crystal, space group, case, theory, remark, result, experiment
ordered W0.5Mo0.5O3, "P4mm, No. 99", "N atom occupying an O lattice site (next to 1 W), 1 in 24", DFT (PBEsol), -, lattice constant a 5.314 Å; lattice constant c 3.961 Å; mean distance from the doped site to its nearest neighbour 1.798 Å; change in volume per atom 0.333 %, -
PdNiSi, "P31m, No. 157", -, DFT (PBE), -, lattice constant a 6.130 Å; lattice constant c 3.534 Å, -
ordered Sn0.25Si0.25Ge0.5, "I-42d, No. 122", -, DFT (PBEsol), -, lattice constant a 5.831 Å; lattice constant c 11.57 Å; density 4.929 g/cm³; mean distance to the nearest neighbour 2.468 Å; shortest distance between two atoms other than H 2.413 Å, -
ordered GaTe0.5Se0.5, "P3m1, No. 156", -, PBE+D3(BJ), -, lattice constant a 3.938 Å; lattice constant c 16.16 Å, -
C1b NiMnSb, -, -, DFT (PBE), -, lattice constant a 5.909 Å, a = 5.927 Å
In5GaP6, "Pm, No. 6", "Zn atom occupying an In lattice site (site 1 of 5), 1 in 10", DFT-LDA, -, lattice constant a 6.972 Å; lattice constant b 4.020 Å; lattice constant c 9.930 Å; mean distance from the doped site to its 4 nearest neighbours 2.342 Å; change in volume per atom -2.455 %, -
ordered Ge1.5Si1.5N4, "R-3m, No. 166", "Ga atom occupying a Si lattice site, 1 in 6", DFT (PBEsol), -, lattice constant a 5.671 Å; lattice constant c 13.98 Å; mean distance from the doped site to its 6 nearest neighbours 2.012 Å; change in volume per atom 2.003 %, -
body-centered tetragonal zinc(II) oxide, -, -, DFT (PBEsol), -, lattice constant a 5.513 Å; lattice constant c 3.245 Å, -
filled skutterudite LaFe4P12, -, "Ru atom occupying a Fe lattice site, 25% Ru", DFT (PBEsol), -, lattice constant a 7.815 Å; mean distance from the doped site to its 6 nearest neighbours 2.329 Å; change in volume per atom 2.827 %, -
In4GaSb5, Cm, -, r2SCAN meta-GGA, -, lattice constant a 7.927 Å; lattice constant b 22.88 Å; lattice constant c 4.578 Å; density 5.575 g/cm³; mean distance to the nearest neighbour 2.767 Å; mean distance from Ga to its 4 nearest neighbours 2.692 Å, -
TiReSi, "P31m, No. 157", "Mo atom occupying a Re lattice site, 1 in 9", DFT (PBEsol), -, lattice constant a 6.767 Å; lattice constant c 3.210 Å; mean distance from the doped site to its 4 nearest neighbours 2.475 Å; change in volume per atom 0.462 %, -
vanadium disilicide, -, "(0001) film, about 8 Å thick", DFT (PBE), doubtful, lattice constant a 4.577 Å; lattice constant b 7.928 Å; mean distance to the nearest neighbour 2.482 Å; height between the outermost atoms 6.474 Å, -
strontium tin oxide, "Imma, No. 74", "N atom occupying an O lattice site (3-fold site), 1 in 24", r2SCAN meta-GGA, -, lattice constant a 5.739 Å; lattice constant b 8.076 Å; lattice constant c 5.766 Å; mean distance from the doped site to its 2 nearest neighbours 2.094 Å; change in volume per atom 0.751 %, -
sodium bismuth tetrafluoride, "R-3m, No. 166", "Cd atom occupying a Bi lattice site, 1 in 4", r2SCAN meta-GGA, -, lattice constant a 4.012 Å; mean distance from the doped site to its 8 nearest neighbours 2.380 Å, -
Mn2SSe, R-3m, "I substituting for Se, 1 in 7", DFT (PBEsol), -, lattice constant a 3.655 Å; lattice constant c 17.83 Å; mean distance from the doped site to its 6 nearest neighbours 2.924 Å; change in volume per atom 0.647 %, -
CoCuSbAs, "P3m1, No. 156", -, DFT (PBEsol), -, lattice constant a 3.816 Å; lattice constant c 5.074 Å; density 8.283 g/cm³; mean distance to the nearest neighbour 2.440 Å; shortest distance between two atoms 2.411 Å, -